{"compound": "TiNbF6", "space_group": "Fm-3m", "method": "TPSS", "maximum local spin moment [Bohr magnetons]": 1.708}
{"compound": "SiS2-type BeCl2", "method": "rev-vdW-DF2", "cell volume per atom [Å^3/atom]": 21.6, "experimental value": "volume = 22.58 Å³/atom (diffraction)"}
{"compound": "KLa2RuO6", "space_group": "C2/m", "method": "DFT-LDA", "remark": "not the ground state", "magnetization M [μ_B/atom]": 0.30}
{"compound": "Rb2LiScF6", "space_group": "Fm-3m", "method": "r2SCAN meta-GGA", "formation energy [eV/atom]": -3.62}